Computed values

Crystal  Space group  System  Theory  Remark  Volume [Å³/atom]  expt.
Cu₂WSe₅  No. 12  -  r2SCAN meta-GGA  -  25.0  -
Ca₂IrO₄  No. 64  under 8 GPa pressure  r2SCAN meta-GGA  -  12.2  Ca2IrO4 (P-62m) at ambient pressure: volume 11.70 Å³/atom (diffraction)
BaLuP2O8  P-3m1  +1% biaxial strain in the (0001) plane  PET-OMAD-S (machine-learned potential)  -  15.6  -
Y₄OTe₅  No. 12  -  HISS  doubtful: it relaxed to a cell whose proportions differ from the given one's by over 8%  38.8  -
Hf₄Pt₇Ge₆  No. 229  under 2.5 GPa pressure  PET-OMat-S (machine-learned potential)  -  16.8  -
ordered PbSn₃Se₃.₅S₀.₅  No. 8  +2% biaxial strain parallel to (010)  r2SCAN+rVV10  -  27.8  -
RuAl₃  No. 194  -  HSE06 hybrid DFT  -  15.1  -
CsCaSbCl₆  No. 149  -  r2SCAN meta-GGA  -  36.7  -